## monoclinic Sc5MnSi4 (C2/m, #12)
GGA-PBE results
largest atomic moment: 1.99 μB
magnetisation: 0.00 T
size of the spin polarisation at Fermi level: 0.0 %
lead of parallel spins over the best other order: -36 meV per magnetic atom

## Li2CoGe (F-43m)
r²SCAN results
density: 4.70 g/cm³
cohesive energy: 3.11 eV/atom
states at Fermi level: 0.32 per eV per atom

## SmPt6In (P4/mmm)
r²SCAN results
formation energy: -0.71 eV per atom

## orthorhombic K2PdBi2 (Cmcm, #63)
GGA-PBE results
volume: 35.6 Å³ per atom

## hexagonal SrTa2O6 (P6_3/mcm, #193)
r²SCAN results
formation energy: -3.26 eV per atom

## Cs3Pb2F11 (I4/mmm)
HSE06 results
theoretical least direct gap: 5.27 eV

## monoclinic KNO (P2_1/c, #14)
r²SCANh results
volume: 15.6 Å³ per atom

## orthorhombic CaMn2F6 (Pmn2_1, #31)
r²SCAN+U results
volume: 14.3 Å³ per atom

## tetragonal Ta2MnB2 (P4/mbm, #127)
GGA-PBE results
volume: 11.3 Å³ per atom

## hexagonal EuNb3S6 (P6_322, #182)
r²SCAN results
largest atomic moment: 6.65 μB
magnetisation: 0.00 T
size of the spin polarisation at Fermi level: 0.0 %
lead of parallel spins over the best other order: -7 meV per magnetic atom

## trigonal TlAg3Se2 (P-3m1, #164)
HSE06 results
volume: 30.5 Å³ per atom

## anatase TiO2 (I4_1/amd, #141)
r²SCAN results
electronic permittivity by r2SCAN: 5.99
observed: electronic permittivity 6.25 (anatase, single crystal, from square of refractive index)

## monoclinic MgMnCrSe3 (Cm, #8)
r²SCAN+rVV10 results
formation energy: -0.98 eV per atom

## rhombohedral LiSn2As2 (R-3m, #166)
r²SCAN results
density: 5.51 g/cm³
cohesive energy: 3.06 eV/atom
states at Fermi level: 0.32 per eV per atom

## monoclinic RbKP2O6 (C2, #5)
HSE06 results
theoretical least direct gap: 7.19 eV

## monoclinic MnCrO2 (C2/c, #15)
r²SCAN results
density: 5.46 g/cm³
energy above competing phases: 292 meV/atom
cohesive energy: 4.86 eV/atom

## monoclinic Hf2GeO6 (C2/c, #15)
GGA-PBE results
density: 8.65 g/cm³
energy above competing phases: 56 meV/atom
cohesive energy: 6.71 eV/atom

## tetragonal CsCoO2 (I-42d, #122)
r²SCAN+rVV10 results
volume: 17.2 Å³ per atom

## PN2H (P212121)
r²SCAN results
volume: 9.7 Å³ per atom

## rhombohedral Ba4Pt7Si2 (R-3m, #166)
r²SCAN results
net magnetic moment: 0.00 μB per atom

## Cu2MnAl Heusler alloy (Fm-3m, #225)
r²SCAN results
theoretical band gap: 0.00 eV
observed: band gap 0 eV (Heusler, metallic, no gap)

## triclinic HBO2 (P1, #1)
r²SCAN+rVV10 results
net magnetic moment: 0.00 μB per atom

## orthorhombic CePd3Al5 (Cmcm, #63)
r²SCAN results
volume: 18.4 Å³ per atom

## calcite-type FeBO3, element: Fe
PBEsol+U+V (U and V by linear response) results
band gap by PBEsol+U+V: 3.12 eV

## TiIrGe (Pnma), no spin
r²SCAN results
density: 11.37 g/cm³
cohesive energy: 6.01 eV/atom
states at Fermi level: 0.773 per eV per atom

## orthorhombic BiMgF7 (Imma, #74)
r²SCAN results
volume: 16.2 Å³ per atom

## FeCo2 (Pnma)
GGA-PBE results
density: 8.49 g/cm³
energy above competing phases: 49 meV/atom
cohesive energy: 4.98 eV/atom
states at Fermi level: 1.08 per eV per atom

## cubic LiCaBi (F-43m, #216)
a learned potential, on a structure that the potential relaxed and DFT didn't results
volume by a learned potential, on a structure that it relaxed and DFT didn't: 30.52 Å³ per atom
formation energy by a learned potential, on a structure that it relaxed and DFT didn't: -0.808 eV per atom
energy above rivals by a learned potential, on a structure that it relaxed and DFT didn't: 110 meV per atom

## HfPt2 (I4/mmm)
r²SCAN results
density: 18.33 g/cm³
energy above competing phases: 66 meV/atom
cohesive energy: 7.02 eV/atom
states at Fermi level: 0.51 per eV per atom

## rhombohedral LiOsO3 (R32, #155)
r²SCAN results
theoretical least direct gap: 0.89 eV

## stannite CuZn2GaSe4
HSE06 results
theoretical least direct gap: 1.80 eV

## tetragonal CsBa2Cr2F11 (I4/mmm, #139)
GGA-PBE results
volume: 17.9 Å³ per atom
observed: volume 17.24 Å³/atom (293 K, diffraction)